[DFT-PBEsol] SnSi4C5 (R3m), +2.4% biaxial strain in the (11-20) plane: calculated Eg^dir = 2.101 eV
[MACE-MPA-0 (machine-learned potential)] Ru2PtNi (P4mm), -1.2% biaxial strain in the (001) plane: volume = 14 Å³ per atom
[optB86b-vdW] ThTc2Si2 (I4/mmm), +1.6% biaxial strain in the (001) plane: volume = 18 Å³ per atom
[DFT (LDA)] MgSn2O3, 2D sheet, +1% uniaxial strain along a shortest lattice vector: effective mass of electrons = 0.86 m_0
[DFT-PBEsol] WMo (Imma), +2.4% uniaxial strain along [010]: maximum distance from W to its first-shell neighbors = 2.763 Å, strain averaged over the two transverse directions = -0.675 %
[MACE-MPA-0 (machine-learned potential)] orthorhombic NiSi (No. 62), +1.2% biaxial strain in the (001) plane: elastic strain energy = 2.641 meV/atom, mean in-plane stress σ∥ (positive = tensile) = 2.856 GPa
[MACE-MPA-0 (machine-learned potential)] rock-salt AgCl (No. 225), +1.6% uniaxial strain along [001], other dimensions held: elastic strain energy = 0.772 meV/atom, uniaxial stress (tension positive) = 0.664 GPa
[SevenNet-0 (machine-learned potential)] otavite (CdCO3) (No. 167): volume = 12 Å³ per atom; vs measured: volume = 11.39 Å³/atom (diffraction)
[SevenNet-l3i5 (machine-learned potential)] WC-type VN (No. 187), +2% uniaxial strain along [1-100]: elastic strain energy = 4.643 meV/atom, uniaxial stress (tension positive) = 8.585 GPa
[PET-OMAD-S (machine-learned potential)] KRbFBr (No. 47), at 2 GPa: volume = 24 Å³ per atom
[GW (G0W0 from PBEsol)] half-Heusler ScPtSb (F-43m): calculated E_gap = 0.8 eV
[rSCAN] hexagonal K3Sb (remark: doubtful): direction-averaged hole mass mh (harmonic mean) = 1.471 m_0
[TPSS] perovskite-type Mn4C (No. 221), -1% biaxial strain in the (111) plane (remark: doubtful): calculated E_gap = 0.0 eV
[revTPSS] calcite-type ScBO3 (R-3c): volume = 10 Å³ per atom; vs measured: volume = 9.93 Å³/atom (diffraction)
[SevenNet-0 (machine-learned potential)] MgMnGe2N4 (No. 8): formation enthalpy = -0.1 eV/atom
[DFT-PBE] In2AsSb (No. 115): volume = 33 Å³ per atom